Computed values

Formula  Symmetry  Case  Functional  Remark  Top optical phonon [cm⁻¹]  expt.
In2AlPSb2  Cm  -  PET-OMAD-S (machine-learned potential)  without LO-TO splitting  380  -
B₂NP  R3m, #160  -  GGA-PBE  without LO-TO splitting  975  -
PtSb₂  Pa3̄, #205  at the lattice parameters of AuSb₂  PET-MAD-S 1.6 (machine-learned potential)  without LO-TO splitting  180  unstrained PtSb2 (Pa-3): highest zone-centre phonon = 202 cm⁻¹ (single crystal, 295 K, far-infrared reflectivity)
NiBiO₃  R3c, #161  -  GGA-PBEsol  without LO-TO splitting  543  -
Ti2TaMoSi4  Pmm2  -  PET-OMat-S (machine-learned potential)  without LO-TO splitting  423  -
MoCrO₆  P4/mmm, #123  -  PET-OMAD-S (machine-learned potential)  without LO-TO splitting  818  -
SnSi3Ge4  P-43m  +1% biaxial strain in the (001) plane  MACE-MPA-0 (machine-learned potential)  without LO-TO splitting  295  -
NbTaN2  P-3m1  -  rev-vdW-DF2  without LO-TO splitting  517  -
alpha-SnO  P4/nmm, #129  -  PBE+rVV10L  without LO-TO splitting  444  -
AlIn₅P₆  P3m1, #156  -  PBEsol+D3(BJ)  without LO-TO splitting  442  -
ordered Mg₀.₅Zn₀.₅O  P4/mmm, #123  uniaxial strain ε = +3% along [110]  GGA-PBEsol  without LO-TO splitting  510  -
Ni₈CoFe₂Mn  P4/mmm, #123  -  MEAM (force field)  without LO-TO splitting  302  -
alpha-Zr  -  strained +3.38% in shear between [0001] and [11̄00]  CHGNet 0.3.0 (machine-learned potential)  without LO-TO splitting  121  -
ordered In₀.₂₅Ga₀.₇₅Se₀.₂₅S₀.₇₅  P3m1, #156  -  PET-OMAD-S+D3(BJ) (machine-learned potential)  without LO-TO splitting  343  -
ordered In₀.₈Al₀.₂N  I4/mmm, #139  -  revPBE  without LO-TO splitting  693  -
Cu₂Ni  Fm3̄m, #225  -  vdW-DF-C09  without LO-TO splitting  301  -
AlYO₃ perovskite  -  -  r²SCAN  without LO-TO splitting  737  -
WC-type TaAs  -  -3% (0001) biaxial strain  GGA-PBE  without LO-TO splitting  241  unstrained TaAs (non-centrosymmetric body-centred tetragonal, I41md): highest zone-centre phonon = 260.9 cm⁻¹ (single crystal, 300 K, polarized Raman scattering)
t-NbLaO₄  -  +1.5% (001) biaxial strain  GGA-PBE  without LO-TO splitting  774  unstrained NbLaO4 (monoclinic fergusonite, C2/c): highest zone-centre phonon = 803.4 cm⁻¹ (powder, 300 K, Raman spectroscopy)
Pd₂Co₃  C2/m, #12  -  EAM (force field)  without LO-TO splitting  244  -
Ga2AlNP2  Imm2  -  PET-OMat-S (machine-learned potential)  without LO-TO splitting  494  -
w-InN  -  strained +2.25% in shear between [112̄0] and [0001]  GFN1-xTB (tight binding)  without LO-TO splitting  432  InN (F-43m): highest zone-centre phonon = 457 cm⁻¹ (film, Raman scattering)
wurtzite GaN  P63mc  +0.8% biaxial strain in the (10-10) plane  Tersoff (force field)  without LO-TO splitting  779  unstrained GaN (P63mc): highest zone-centre phonon = 692 cm⁻¹ (300 K, inelastic x-ray scattering)
CuPt-ordered In₀.₅Ga₀.₅P  R3m, #160  -  r²SCAN  without LO-TO splitting  358  In0.5Ga0.5P (alloy, F-43m): highest zone-centre phonon = 372 cm⁻¹ (infrared transmission)
WLi₃Br₆  Fm3̄m, #225  -  PET-MAD-S 1.6 (machine-learned potential)  without LO-TO splitting  254  -
ordered Hg₀.₅Zn₀.₅S₀.₈₇₅Se₀.₁₂₅  P3m1, #156  uniaxial strain ε = -4.5% along [0001]  GGA-PBE  without LO-TO splitting  326  -
LaLuO3  P3m1  at 8 GPa  GGA-PBE  without LO-TO splitting  535  -
hcp Pd  P63/mmc  -  EAM (force field)  without LO-TO splitting  205  -
tetragonal WSi2  I4/mmm  -2.25% uniaxial strain along [100], other dimensions held  GGA-PBE  doubtful: differences from other cells or methods may come from unequal k-meshes, smearings or other settings; without LO-TO splitting  437  WSi2 (I4/mmm): highest zone-centre phonon = 450 cm⁻¹ (film, Raman scattering)
ordered Cd₀.₅Zn₀.₅O  P3m1, #156  under an applied pressure of 5 GPa  GGA-PBEsol  without LO-TO splitting  571  -
Mg2Pb  Fm-3m  +3% uniaxial strain along [001], other dimensions held  EAM (force field)  without LO-TO splitting  151  -
ordered Sn₀.₅Ge₀.₂₅Si₀.₂₅  P4̄m2, #115  +1% (001) biaxial strain  GGA-PBEsol  without LO-TO splitting  329  -